hexagonal Na3Sb [P63/mmc]
functional: GW (G₀W₀@PBE)
theoretical direct gap Eg,dir: 1.019 eV
experimental value: band gap 1.1 eV (hexagonal, Na3As type, n-type)

2H-Si
functional: SCC-DFTB (tight binding)
theoretical direct gap Eg,dir: 1.258 eV
experimental value: Si (diamond, Fd-3m): smallest direct gap 3.4 eV (approximate)

Ge2STe [R3m], ε_biax = +1.5% in the (0001) plane
functional: LDA (VWN)
theoretical direct gap Eg,dir: 0.560 eV

rock-salt CaS [Fm-3m]
functional: PBE0@PBE
theoretical direct gap Eg,dir: 5.117 eV
experimental value: smallest direct gap 5.34 eV (NaCl type, single crystal, 2 K, direct gap at X point)

wurtzite BP [P63mc]
functional: WC
theoretical direct gap Eg,dir: 2.721 eV
experimental value: BP (F-43m): smallest direct gap 4.25 eV (film, photo- and electroreflectance)

LiScS2 [R-3m], 2 GPa
functional: HSE06
theoretical direct gap Eg,dir: 3.660 eV

w-BN [P63mc], 4 GPa
functional: HSE06@PBE
theoretical direct gap Eg,dir: 10.04 eV
experimental value: BN (hexagonal (layered), P63/mmc): smallest direct gap 6.42 eV (film, 300 K, photocurrent excitation spectroscopy)

rock-salt BaSe [Fm-3m]
functional: r²SCAN
theoretical direct gap Eg,dir: 2.593 eV
experimental value: smallest direct gap 3.66 eV (NaCl type, single crystal, 2 K, direct gap at X point)

layered hexagonal MgMoN2, ε_biax = -1% in the (0001) plane
functional: HSE06@PBE
theoretical direct gap Eg,dir: 2.398 eV

GaBP2 [P-4m2]
functional: GW (G₀W₀@PBE)
theoretical direct gap Eg,dir: 0.999 eV

NaBiSe2 [R-3m], fixed NaInSe2 cell
functional: PW91
theoretical direct gap Eg,dir: 1.412 eV

tetragonal SiS2 [I-42d], -4.5% biaxial strain in the (001) plane, other dimensions held
functional: HSE06@PBE
theoretical direct gap Eg,dir: 3.486 eV